SrCaTi2O6 (I-42m), at 2 GPa by DFT (LDA) -> calculated lowest direct band-gap energy E_dir 2.272 eV
InGaN2 (P3m1), +2.4% shear strain between [0001] and [1-100] by GW (G0W0@PBE) -> calculated lowest direct band-gap energy E_dir 0.942 eV [measured: In0.5Ga0.5N (alloy, wurtzite, P63mc): band gap = 1.75 eV (film, 295 K, optical absorption)]
scandium oxide (Sc2O3) (P6/mmm) by DFT-HSE06 -> calculated lowest direct band-gap energy E_dir 3.467 eV [measured: Sc2O3 (Ia-3): band gap = 5.7 eV]
NaFeSn2O6 (C2/c), spins alternating (001) planes by DFT (LDA) -> calculated lowest direct band-gap energy E_dir 0.763 eV
InGaPAs (P3m1), -1% uniaxial strain along [0001] by HSE06@PBE -> calculated lowest direct band-gap energy E_dir 0.865 eV
Sn2SSe, two-dimensional structure, +1.6% uniaxial strain in its plane, at right angles to a shortest lattice vector by HSE06@PBE -> calculated lowest direct band-gap energy E_dir 1.618 eV
TiWO5 (Pmn21), -1% biaxial strain in the (001) plane by HSEsol -> calculated lowest direct band-gap energy E_dir 2.915 eV
hexabromodisilane (SiBr3) (C2/m) by DFT-r2SCAN -> calculated lowest direct band-gap energy E_dir 4.579 eV